Computed values

tetragonal Cd3S2Se [P-4m2] / r²SCAN / lowest optical phonon frequency at Γ (imaginary shown as negative) 33.74 cm-1 / average lattice thermal conductivity at 300 K 7.680 W/m·K / phonon thermal conductivity κph in the plane normal to c at 300 K 8.072 W/m·K / κL along the c axis at 300 K 6.896 W/m·K / average lattice thermal conductivity of the isotopically pure crystal at 300 K 7.876 W/m·K
cubic Hf-Zn compound HfZn3 [Pm-3m] / PBEsol / bulk modulus B 114 GPa
monoclinic magnesium sesquicarbide (Mg2C3) [C2/m], uniaxially strained by +1.2% along [001] / HSE06 / computed bandgap 2.19 eV
monoclinic ScBiO3 (scandium bismuth oxide) [Cc], -1.5% biaxial strain parallel to (001) / PBEsol / mean atomic volume 13.2 Å3/atom [measured: unstrained ScBiO3 (C2): volume = 13.73 Å³/atom (diffraction)]